D022 ZrAl3 in I4/mmm / PET-OMAD-S (machine-learned potential) / V/N 17.3 Å³/atom
LaNiBN in P4/nmm, (100) surface, 5.6 Å film / r²SCAN / work function 2.82 eV
tetragonal SbVO4 in I-4m2 / optB88-vdW (remark: not the ground state) / density of states within about 0.2 eV of the Fermi energy 0.339 states/eV per atom / spin polarization around the Fermi energy 68.26 % / highest spin moment of any atom 1.631 μB
trigonal Sn2W2S4Te3Se in P3m1 / r²SCAN (remark: doubtful: it includes the strain energy of another functional's geometry) / E_form -0.19 eV/atom
orthorhombic Li2AlGaO4 in C2221 / GGA-PBEsol / E_form -2.41 eV/atom
tetragonal NiCu2 in I4/mmm, point defect Ni_Cu[0], 27-atom supercell / GGA-PBE / density of states within about 0.4 eV of the Fermi energy 0.835 states/eV per atom
(11-20)-oriented trigonal Cd2SSe surface in P3m1, 4.2 Å slab / PBE0@PBE / EA 3.15 eV
alpha-Zr / GGA-PBEsol / density of states within about 0.2 eV of the Fermi energy 1.012 states/eV per atom
trigonal SnGe in P-3m1, point defect P_Ge (next to 1 Ge and 3 Sn), P doping level: 6.25% / optB88-vdW / density of states within about 0.4 eV of the Fermi energy 0.165 states/eV per atom
HfNb2VC4 in R3m, neutral V vacancy, 32-atom cell / GGA-PBE / density of states within about 0.4 eV of the Fermi energy 0.342 states/eV per atom
(10-10)-oriented wurtzite CdSe surface in P63mc, 14.8 Å slab / rVV10 / ionization energy 5.64 eV; vs measured: CdSe (wurtzite, P63mc): ionisation energy 6.62 eV (photothreshold)
rutile SnO2 in P42/mnm, In substituting for Sn, under +3% of biaxial strain in the (001) plane, 1 in 8 / WC / energy of substitution 1.90 eV
tetragonal MoSiAs in P4/nmm, point defect Ge_Si, sublattice concentration 1/8 / GGA-PBE / density of states within about 0.4 eV of the Fermi energy 0.538 states/eV per atom
cubic AlIn3As4 in P-43m / HSE03 / calculated VBM–CBM gap 0.58 eV
(010)-oriented wolframite-type MgWO4 surface in P2/c, 11.5 Å slab / HSE / calculated direct gap E_g,dir 4.961 eV; vs measured: bulk MgWO4 (wolframite, monoclinic, P2/c): band gap 4.06 eV
(001)-oriented rutile VO2 surface, 4.2 Å slab / revPBE / calculated VBM–CBM gap 0.00 eV; vs measured: bulk VO2 (phase not stated): band gap 0.6 eV (approximate value)
(101)-oriented tetragonal Bi2O2Te surface in I4/mmm, 11.3 Å slab / GGA-PBEsol / ionization energy 3.97 eV
diamond-cubic Ge in Fd-3m, (001) surface, 10.0 Å film, hydrogen-capped / GGA-PBEsol / ionization energy 4.71 eV
aurostibite (AuSb2) / MACE-MPA-0 (machine-learned potential) / V/N 26.0 Å³/atom; vs measured: volume 24.60 Å³/atom (diffraction)
(010)-oriented orthorhombic AuCuSn2 surface in Imm2, 5.2 Å slab / PET-OMat-S (machine-learned potential) / surface energy per unit area 0.83 J/m^2
rhombohedral Al2NP in R-3m / GGA-PBEsol / density of states within about 0.2 eV of the Fermi energy 0.206 states/eV per atom / average Fermi velocity 8.208 10⁵ m/s
rhombohedral GeSb2Te4 in R3m / PET-OMat-S (machine-learned potential) (remark: doubtful: it includes the strain energy of another functional's geometry) / E_form -0.10 eV/atom; vs measured: GeSb2Te4 (phase not stated): formation enthalpy -92 kJ/mol
orthorhombic Al6As4SbP in C222 / r²SCAN / E_form -0.57 eV/atom
A15 Ti3Sb, point defect H_i[0], 32-atom supercell, Ti-rich conditions / r²SCAN / E_f -0.70 eV
trigonal Sc2TeSe in P3m1, point defect I_Te (site 2 of 3), sublattice concentration 1/9 / LDA (remark: doubtful: it includes the strain energy of another functional's geometry) / energy of substitution 0.49 eV
(100)-oriented monoclinic Zn5S3Te2 surface in C2, 8.9 Å slab / GGA-PBEsol / ionization energy 5.42 eV
monoclinic SiGe in Cm / LDA / calculated widest gap in the density of states around E_F 0.395 eV / calculated HOMO-LUMO gap 0.395 eV; vs measured: Si0.5Ge0.5 (alloy, amorphous): optical gap 1.43 eV (film, hydrogenated a-Si,Ge:H, about 50 at.% Ge, magnetron sputtered, Tauc plot)
orthorhombic In4GaSb5 in Imm2 / PET-OMat-S (machine-learned potential) / V/N 35.2 Å³/atom
(110)-oriented tetragonal PtCu surface in P4mm, 7.7 Å slab / LDA / calculated VBM–CBM gap 0.00 eV
Sn2SSe3 in Cm / r²SCAN+D3(BJ) (remark: doubtful) / average electron effective mass 0.35 m_0
(110)-oriented rocksalt ScN surface in Fm-3m, 9.6 Å slab / GGA-PBE / calculated VBM–CBM gap 0.50 eV; vs measured: bulk ScN (Fm-3m): band gap 0.9 eV
orthorhombic Al2Ga2SbAs3 in Cmm2 / r²SCAN / v_L (polycrystal) 5.191 km s⁻¹ / S-wave velocity of the polycrystalline material 3.019 km s⁻¹ / Debye temperature derived from elastic moduli 344.0 K